compound  space group  case  expt.  method  mean atomic volume [A^3/atom]
PdNiB  Pmn2_1  -  -  PBE  11.4
CdZn4O5  R3m  -  -  r²SCAN  12.7
Ti2Ru4PtAl3  R3m  uniaxial [0001] strain of +1.5%  -  r²SCAN  14.0
KI  Fm-3m  at 6 GPa  KI (Fm-3m) at ambient pressure: volume = 44.09 Å³/atom (diffraction)  r²SCAN  34.6
GeSi3O8  C2/m  -  -  PET-OMat-S (machine-learned potential)  8.4
RbScO2  R-3m  -  RbScO2 (P63/mmc): volume = 14.63 Å³/atom (diffraction)  PET-OMat-S (machine-learned potential)  15.1
SiSn  Fm-3m  ε_biax = +1.5% in the (001) plane  -  MACE-MPA-0 (machine-learned potential)  22.7
perovskite KZnF3  Pm-3m  -  volume = 13.29 Å³/atom (diffraction)  r²SCAN  13.3